DFT results

Task: estimate the r²SCAN+U result for K3MoO4 (P21/c, No. 14) (remark: the magnetic order is undecided).
Answer: largest atomic magnetic moment 0.39 Bohr magnetons, saturation magnetic polarisation J_s 0.08 T and lowest energy among non-FM spin configurations, referenced to FM 0.0 meV per magnetic atom

Task: estimate the r²SCAN with the gap of HSE06, with independent particles result for Gd3Y13O24 (P1, No. 1).
Answer: optical constant k of the film at 193 nm 0.22 and refractive index n of the film at 193 nm 2.55

Q: What does r2SCAN give for ZnGeAsP(22-3) (Cc, No. 9)?
A: The surface energy σ is 0.8 J/m^2.

In the lab, Cs2CdI4 (P21/m) shows a volume of 48.51 Å³/atom (diffraction).
Q: What does r²SCAN+rVV10 give for orthorhombic Cs2CdI4 (Pnma) (no spin)?
A: The mean atomic volume is 48 Å^3/atom.

Task: estimate the r2SCAN result for NaLi2Zr3Se4S2 (Fddd).
Answer: mean atomic volume 20 Å^3/atom

Task: estimate the r2SCAN result for ZnSb2 (I41/amd, No. 141).
Answer: shear modulus G 26 GPa and modulus of elasticity in tension 65 GPa

Q: What does HSE06 give for SnTa2MoTeSe2S3 (P-1, No. 2)?
A: The theoretical minimum direct energy gap is 0.94 eV.

Task: estimate the r2SCAN result for Mg10N(0001) (R-3m, No. 166).
Answer: surface energy σ 0.7 J/m^2